Simulation summary

| Compound | Symmetry | Case | Functional | Remark | Volume per atom [Å³ per atom] | experimental value |
|---|---|---|---|---|---|---|
| hexagonal close-packed Ir | - | - | MEAM (force field) | - | 14.2 | Ir (Fm-3m): volume 14.15 Å³/atom (diffraction) |
| rutile GeO2 | - | uniaxially strained by -3.6% along [001] | rSCAN | - | 9.2 | unstrained GeO2 (P42/mnm): volume 9.26 Å³/atom (diffraction) |
| TaVS5 | Pm | - | GGA-PBE | - | 22.2 | - |
| Al4Te2SeS | Cm | - | PBE+D3(BJ) | - | 26.7 | - |
| InGaSc2N4 | P3m1 | ordering with P3m1 symmetry, 10% of pairs unlike | GGA-PBEsol | - | 13.7 | - |
| Ga3N2P | P3m1 | - | GGA-PBEsol | - | 14.0 | - |
| ordered Sn0.5Ge0.5 | P63/mmc | - | AM05 | doubtful: it relaxed to a cell whose proportions differ from the given one's by over 8% | 23.4 | - |
| TaNbW2Se8 | Pmm2 | (010) in-plane biaxial strain of -2.4% | r2SCAN+D3(BJ) | - | 20.5 | - |
| AlB5N6 | P-62m | - | DFT-LDA | - | 9.3 | - |
| ordered Cd0.25Zn0.75Se | Amm2 | - | SevenNet-l3i5 (machine-learned potential) | - | 26.5 | - |
| LiCuIn2Se4 | I-4 | - | PET-OMat-S (machine-learned potential) | - | 26.1 | - |
| ordered In0.5Ga1.5O3 | Cm | (100) in-plane biaxial strain of +3.6% | CHGNet 0.3.0 (machine-learned potential) | - | 11.6 | - |
| Zr3NbTi4Si8 | Pmm2 | +1.6% biaxial strain in the (001) plane | GGA-PBE | - | 16.3 | - |
| D03-ordered Fe3Al | - | - | GGA-PBEsol | - | 11.5 | - |
| L10 CoPt | P4/mmm | - | RPBE | - | 13.8 | volume 13.34 Å³/atom (diffraction) |
| CuZr | Cm | - | r²SCAN | - | 17.4 | - |
| Nb2NiSn2 | Cmce | - | GGA-PBE | - | 19.6 | - |
| NbS | P-6m2 | - | r²SCAN | - | 15.6 | volume 15.55 Å³/atom (diffraction) |
| Mg2ZnTe3 | I-4m2 | - | GGA-PBEsol | - | 31.5 | - |
| Rb2CuSbCl6 | P-3m1 | at 6 GPa | GGA-PBEsol | - | 22.5 | - |
| ScP2S4I | P4/mmm | under 3 GPa pressure | GGA-PBEsol | - | 22.8 | - |
| Sc2Se3 | R-3m | - | r2SCAN+rVV10 | - | 24.3 | - |
| TiP2S6 | Fdd2 | - | GGA-PBEsol | - | 25.7 | volume 24.13 Å³/atom (diffraction) |
| ordered Sn0.5Si0.5O2 | Cmmm | - | r2SCAN+rVV10 | - | 9.8 | - |